When CrPt$_{2}$Sn (Fm-3m) is calculated with PBEsol (remark: not the ground state), the formation energy is -0.19 eV per atom.
When orthorhombic perovskite SrZrO$_{3}$ (Pnma) is calculated with LDA, the theoretical smallest direct gap is 3.647 eV.
We ran vdW-DF-cx on K$_{2}$VBr$_{6}$ (Fm-3m) (magnetic moments reversed on every other (111) plane) and found that its net magnetic moment is 0.00 μB per atom.
When P$_{4}$SO$_{6}$ (P2$_{1}$/c) (at 2 GPa) is calculated with r2SCAN+D3(BJ), the hole mass (harmonic mean over directions) is 0.746 m_e.
We ran LDA on Sc$_{2}$ZrTiCo$_{4}$ (P4/mmm) and found that its density of states within about 0.2 eV of the Fermi level is 0.859 states/eV per atom, its spin polarisation near the Fermi level is 2.72 % and its largest spin moment on one atom is 0.524 μB.
We ran PET-OMat-S (machine-learned potential) on Ce$_{2}$MnCuSi$_{4}$ (Amm2) and found that its lowest optical phonon at the zone centre (negative if imaginary) is 62.17 cm⁻¹.
We ran HSE12 on C$_{20}$H$_{8}$N$_{2}$S$_{4}$ (P2$_{1}$) (at 1.5 GPa) and found that its theoretical smallest direct gap is 2.552 eV.
Measurements on C6H15Cl3CuN2O (Pna21) at ambient pressure find a volume of 9.76 Å³/atom (93 K, diffraction). When C$_{6}$H$_{15}$Cl$_{3}$CuN$_{2}$O (Pna2$_{1}$) (at 0.5 GPa) is calculated with CHGNet 0.3.0+D3(BJ) (machine-learned potential), the volume is 8.9 Å³ per atom.
When Ta$_{2}$W$_{3}$Ru$_{4}$ (P-3m1) is calculated with LDA (remark: doubtful: it includes the strain energy of another functional's geometry), the formation energy is 0.08 eV per atom.
We ran LDA on VMnAl$_{2}$ (P4/mmm) and found that its net magnetic moment is 0.50 μB per atom.
When In$_{2}$AlAs$_{3}$ (Imm2) is calculated with PBEsol (remark: doubtful: the gap is so narrow that the bands may be inverted), the mean electron effective mass is 0.02 electron masses.
We ran r2SCAN on La$_{2}$FeRhGe$_{4}$ (Amm2) (biaxial ε$_{∥}$ = +1.5%, (010) plane) and found that its volume is 20.3 Å³ per atom.
When La4PdO7 (C2/m) (-4.5% uniaxial strain along [100]) is calculated with MACE-MPA-0+D3(BJ) (machine-learned potential), the energy relative to the unstrained cell is 14.96 meV/atom and the uniaxial stress, positive in tension is -6.875 GPa.
When Li$_{2}$CrBr$_{4}$ (C2/m) (biaxial ε$_{∥}$ = +0.8%, (010) plane) is calculated with r2SCAN, the net magnetic moment is 0.00 μB per atom.
We ran SevenNet-l3i5 (machine-learned potential) on Fe$_{7}$Cu (Fm-3m) and found that its volume is 11.9 Å³ per atom.
We ran RPA@r2SCAN on Hf$_{2}$Mo$_{3}$N$_{4}$ (P-3m1) and found that its formation energy is -0.87 eV per atom.
We ran r2SCAN on La$_{2}$NiSnO$_{6}$ (P4/mmm) (at 3 GPa) and found that its volume is 12.6 Å³ per atom.
When Na$_{2}$BrI (R-3m) is calculated with PBEsol+D3, the theoretical band gap is 3.52 eV.
We ran LDA on MgAu$_{2}$F$_{12}$ (P-4m2) (at 1 GPa) and found that its volume is 13.6 Å³ per atom.
We ran PBEsol on Mg$_{4}$ZnS$_{5}$ (R3m) (+0.75% [11-20] uniaxial strain) and found that its hole mass (harmonic mean over directions) is 0.663 m_e, its energy relative to the unstrained cell is 0.214 meV/atom and its uniaxial stress, positive in tension is 0.426 GPa.
We ran HSE06 on RuPtP (F-43m) (remark: doubtful: it includes the strain energy of another functional's geometry) and found that its formation energy is -0.66 eV per atom.
We ran PBEsol on Cu$_{2}$Al$_{4}$AsPSe$_{4}$ (C222) and found that its volume is 21.4 Å³ per atom.
When Mo2SSe3 (Cm) (at 1.5 GPa) is calculated with vdW-DF2, the volume is 22.3 Å³ per atom.
We ran LDA on La$_{2}$IrIn$_{8}$ (P4/mmm) (+2% [110] uniaxial strain) and found that its density of states within about 0.4 eV of the Fermi level is 0.439 states/eV per atom.
When MoRu$_{5}$Si$_{4}$ (P4/mmm) is calculated with r2SCAN, the volume is 12.8 Å³ per atom.
When MgCd$_{8}$ (I4/mmm) is calculated with HSE06, the volume is 22.1 Å³ per atom.
We ran r2SCAN on Mg$_{2}$Pb$_{5}$S$_{5}$Se$_{2}$ (Cm) and found that its mean electron effective mass is 0.27 electron masses.
We ran r2SCAN on V$_{2}$CSb (P6$_{3}$/mmc) and found that its density of states within about 0.2 eV of the Fermi level is 0.934 states/eV per atom, its shear modulus (Hill average) is 48.14 GPa, its Young's modulus (Hill average) is 130.7 GPa, its elastic constant C11 is 243.2 GPa, its elastic constant C12 is 145.2 GPa and its elastic constant C13 is 91.38 GPa.
We ran vdW-DF on MgNbOsAl (F-43m) and found that its lowest optical phonon at the zone centre (negative if imaginary) is 156.1 cm⁻¹.
When LaLuCu$_{2}$O$_{6}$ (R32) (at 4 GPa) is calculated with HSE06, the theoretical band gap is 0.00 eV.
We ran PBEsol on Sn$_{6}$Si$_{3}$C (I-4m2) (at 2 GPa) (remark: doubtful) and found that its density of states within about 0.2 eV of the Fermi level is 0.186 states/eV per atom.
When C$_{2}$CdN$_{2}$Se$_{2}$ (P2$_{1}$/c) is calculated with r2SCAN, the hole mass (harmonic mean over directions) is 1.289 m_e.